At the hybrid DFT (HSE06) level, Mn$_3$PtO$_{12}$H$_8$ in P$\bar{1}$ shows a computed minimum direct energy gap of 2.32 eV and a computed E$_g$ (with SOC) of 2.26 eV.
According to hybrid DFT (HSE06), monoclinic WCaSr$_2$O$_6$ has an average volume per atom of 13.8 A^3/atom. Experimentally, it has a volume of 13.84 Å³/atom (293 K, diffraction).